{"formula": "NaH", "sg": "Fm-3m", "xc": "revPBE", "enthalpy of formation [eV atom⁻¹]": -0.15, "experimental value": "formation enthalpy -13.7 kcal/mol (rock-salt, 298 K)"}
{"formula": "Al2ZnO4 spinel", "xc": "revPBE", "stiffness matrix element C33 [GPa]": 261, "stiffness matrix element C44 [GPa]": 133, "stiffness matrix element C66 [GPa]": 133, "experimental value": "C44 139 GPa (spinel, single crystal, 298 K, Brillouin scattering)"}
{"formula": "β-GaS", "xc": "r2SCAN+D4", "V/N [Å³ per atom]": 21.6, "experimental value": "volume 21.57 Å³/atom (diffraction)"}
{"formula": "rhombohedral B4C", "xc": "HSE06+D3", "calculated direct band gap [eV]": 2.53, "experimental value": "band gap 2.1 eV (rhombohedral, 298 K, listed as direct)"}
{"formula": "tetragonal WBaO4", "xc": "PBEsol, harmonic, on the crystal relaxed again in that", "remark": "without LO-TO splitting", "highest optical phonon frequency at Γ [cm-1]": 920, "experimental value": "highest zone-centre phonon 926 cm⁻¹ (scheelite, single crystal, 300 K, Raman scattering)"}
{"formula": "diamond-cubic Ge", "sg": "Fd-3m", "case": "on the r2SCAN structure", "xc": "LC-ωPBE", "calculated direct band gap [eV]": 4.89}
{"formula": "CrCs2O4", "sg": "Pnma", "xc": "HSE06", "enthalpy of formation [eV atom⁻¹]": -1.86, "experimental value": "formation enthalpy -1430 kJ/mol, or -2.12 eV/atom (298 K, thermochemical tables)"}
{"formula": "Ti5Sr2Ba3O15", "sg": "C2/m", "xc": "r2SCAN0", "remark": "of the electrons alone, at long wavelengths", "index of refraction": 2.24, "birefringence Δn": 0.00394, "experimental value": "Ba0.6Sr0.4TiO3 (alloy, Pm-3m): refractive index 2.25 (film, at 800 nm, Mn-doped)"}
{"formula": "HgCs2Se2", "sg": "Pbam", "case": "on the r2SCAN+rVV10 structure", "xc": "HSE06 with spin-orbit coupling", "calculated direct band gap [eV]": 2.85, "experimental value": "optical gap 2.9 eV (powder, diffuse reflectance onset)"}
{"formula": "wurtz-stannite GaCd2AgS4", "xc": "PBE+D3", "unit-cell edge length a [Å]": 8.117, "b [Å]": 6.902, "unit cell dimension c [Å]": 6.617, "experimental value": "a = 8.139, b = 6.939, c = 6.601 Å (293 K, diffraction, on the paper's own axes)"}
{"formula": "gamma-AlTi", "xc": "vdW-DF3-opt2", "enthalpy of formation [eV atom⁻¹]": -0.41, "experimental value": "formation enthalpy -0.377 eV per atom"}
{"formula": "rock-salt BaTe", "xc": "BLYP", "V/N [Å³ per atom]": 46.7, "experimental value": "volume 42.62 Å³/atom (diffraction)"}
{"formula": "PbO", "sg": "P4/nmm", "xc": "r2SCAN+rVV10", "static k value": 15.7, "experimental value": "static permittivity 25.9 (tetragonal, 298 K)"}
{"formula": "Zn2Te3O8", "sg": "C2/c", "xc": "r²SCAN", "V/N [Å³ per atom]": 14.8, "experimental value": "volume 14.82 Å³/atom (diffraction)"}
{"formula": "α-V2C", "xc": "MS2", "enthalpy of formation [eV atom⁻¹]": -0.50, "experimental value": "V2C (phase not stated): formation enthalpy -146 kJ/mol (298 K)"}
{"formula": "Al", "sg": "Fm-3m", "xc": "r2SCAN+D3", "unit-cell edge length a [Å]": 3.967, "experimental value": "a = 4.05 Å (99.5% purity)"}
{"formula": "KPb2Cl5", "sg": "P21/c", "xc": "revPBE+D3", "remark": "it relaxed far from the starting structure", "V/N [Å³ per atom]": 27.5, "experimental value": "volume 27.44 Å³/atom (diffraction)"}
{"formula": "B1 KCl", "xc": "MS2", "isotropic shear modulus [GPa]": 10.4, "effective isotropic Young modulus Y [GPa]": 26.3, "aggregate Poisson's ratio": 0.269, "stiffness matrix element C11 [GPa]": 44.5, "stiffness matrix element C12 [GPa]": 6.3, "stiffness matrix element C13 [GPa]": 6.3, "experimental value": "shear modulus 9.51 GPa (isotropic average of measured elastic constants), Young's modulus 24 GPa (single crystal, 298 K, forged), Poisson's ratio 0.259 (298.15 K), C11 39.5 GPa (single crystal), C12 6.9 GPa (295 K)"}
{"formula": "γ-CuI", "sg": "F-43m", "xc": "r²SCAN", "unit-cell edge length a [Å]": 6.051, "experimental value": "a = 6.04 Å (cF8)"}
{"formula": "La5Si3", "sg": "I4/mcm", "xc": "PBEsol", "unit-cell edge length a [Å]": 7.921, "unit cell dimension c [Å]": 13.562, "experimental value": "a = 7.95, c = 14.04 Å (Cr5B3 type)"}
{"formula": "Rb", "sg": "Im-3m", "xc": "PBE0", "unit-cell edge length a [Å]": 5.734, "experimental value": "a = 5.59 Å (12 K)"}
{"formula": "alpha-KHF2", "sg": "I4/mcm", "case": "on the r2SCAN structure", "xc": "diffusion Monte Carlo", "cohesive energy per atom [eV atom⁻¹]": 3.67}
{"formula": "half-Heusler CdLiP", "sg": "F-43m", "xc": "B3LYP", "enthalpy of formation [eV atom⁻¹]": -0.61}
{"formula": "BiTeI", "sg": "P3m1", "xc": "MS2", "V/N [Å³ per atom]": 39.5}